Calculated properties

AlZnYLi [F-43m]; r²SCAN; ΔHf: -0.25 eV per atom
SnCdK2S4 [C2]; r²SCAN; mean atomic volume: 28.7 Å³/atom
CuZr2 [I4/mcm]; r2SCAN+rVV10; ΔE vs. competing phases: 14 meV/atom; electronic DOS g(EF): 1.29 per eV per atom
Au2Se [P4/nmm]; r2SCAN+rVV10; ΔHf: 0.05 eV per atom
Sn2Na2O3 [I213]; HSE; calculated energy band gap: 0.69 eV
NiNa2P2 [Cmcm]; r²SCAN; calculated Kane energy parameter of the lowest vertical band-to-band transition: 1.88 eV; calculated absorption onset relative to the band gap: 0.23 eV
PaKO3 [P4/mbm]; HSE; calculated energy band gap: 5.02 eV
dysprosium trichloride (DyCl3) [C2/m]; HSE (remark: 4f levels left out); calculated energy band gap: 5.96 eV
yttrium orthoniobate (YNbO4) [P2/c]; r²SCAN; mean atomic volume: 12.2 Å³/atom; vs lab value: YNbO4 (C2/c): volume 12.36 Å³/atom (diffraction)
LiAuO2H2 [Ibam]; derived from perturbation theory for the dielectric response (r2SCAN); difference between the in-plane principal refractive indices: 0.418
Zr2ThGeO8 [I-42m]; HSE; calculated smallest direct gap: 5.88 eV
Co2NiP6 [P21/c]; r²SCAN; mass density: 5.07 g/cc; ΔE vs. competing phases: 17 meV/atom; E_coh per atom: 4.32 eV per atom; electronic DOS g(EF): 0.03 per eV per atom
SnZr2O6 [P-31m], temperature: 300; Boltzmann equation in PET-OMAD (on a structure that the potential relaxed and DFT didn't); Tr(κL)/3 at 300 K (BTE, ML interatomic potential): 9.50 W/mK; highest principal lattice thermal conductivity at 300 K from the Peierls–Boltzmann equation with a machine-learned force field: 9.70 W/mK; κL along the lowest-κ direction at 300 K (MLIP, BTE): 9.00 W/mK; κL,max/κL,min at 300 K (MLIP, BTE): 1.08; average isotopically pure lattice thermal conductivity at 300 K (BTE, machine-learning potential): 9.70 W/mK; average phonon linewidth as a percentage of frequency at 300 K from a BTE calculation with a machine learning potential (MLP): 2.6 %
AuCuS [Cmcm]; HSE; calculated energy band gap: 1.16 eV
Ni3Ta2Se8 [Pbam]; r²SCAN; calculated Kane energy parameter of the lowest vertical band-to-band transition: 0.00 eV
ZrSiAs [P4/nmm]; GGA-PBEsol; bulk resistivity at room temperature: 17.9 μΩ·cm
Pb9Hf [P4/mmm]; r2SCAN+rVV10, from the Fermi surface; direction-averaged plasma frequency: 5.95 eV
NiReZr2 [Fm-3m]; r²SCAN; mean atomic volume: 17.2 Å³/atom
Cu2MnP2 [P-4m2]; r²SCAN; magnetization M: 0.68 μB/atom
CuSiPS [R3m]; r²SCAN; magnetization M: 0.00 μB/atom
MgY3N [Pm-3m], at: R; r2SCAN+rVV10, harmonic; r2SCAN wavenumber of the lowest Γ-point optical phonon (negative when imaginary): 119 cm⁻¹; largest vibrational wavenumber at the Brillouin-zone centre (r2SCAN, LO shift omitted): 336 cm⁻¹; lowest phonon frequency at cell-doubling wave vectors from r2SCAN (negative values denote imaginary modes): -23 cm⁻¹; largest imaginary phonon frequency (r2SCAN, given as negative, 0 if none): -23 cm⁻¹; upper limit of the r2SCAN phonon spectrum: 416 cm⁻¹; r2SCAN-calculated lowest vibrational frequency ω_min at q = R (imaginary values shown as negative): -23 cm⁻¹
NiSrSi [P4/nmm]; r2SCAN+rVV10; magnetization M: 0.00 μB/atom
Tb4Sb3 [I-43d]; r²SCAN; ΔHf: -1.20 eV per atom
YB2C2 [Pbam], temperature: 1600; PET-MAD, by classical dynamics at 300 K; αL(300 K) from MD with a universal MLIP: 5.3 10⁻⁶/K
NiCs2Sb2 [Cmmm]; r2SCAN+rVV10; mean atomic volume: 36.1 Å³/atom
Pd3Ca2Li [R-3m]; GGA-PBEsol; mean atomic volume: 18.1 Å³/atom
ZnFeCaAs2 [P21/c]; r²SCAN; magnetization M: 0.00 μB/atom
Lu2NO2Cl5 [Cm]; HSE; calculated smallest direct gap: 4.40 eV
Rb2SCl6 [Fm-3m], gap: G0W0; the Bethe-Salpeter equation (on r2SCAN's bands); Bethe-Salpeter binding energy Eb of the first singlet exciton: 0.797 eV; E(first bright exciton) − E(S1): 30 meV; total oscillator strength per unit volume of the lowest-energy bright exciton: 0.24 per nm³; lowest bright exciton oscillator strength for optimally polarised light: 0.2 per nm³; energy of the lowest singlet exciton relative to the lowest triplet: 1006.6 meV
NbLiI2Cl6 [P2/m]; r2SCAN+rVV10 (remark: without LO-TO splitting); highest phonon wavenumber at q = 0 (without LO–TO splitting): 370 cm⁻¹
Ba2CaTaO6H [Cm]; r²SCAN; magnetization M: 0.00 μB/atom
Cr2NiSe4 [C2/m]; r²SCAN; electron effective mass: 1.19 m0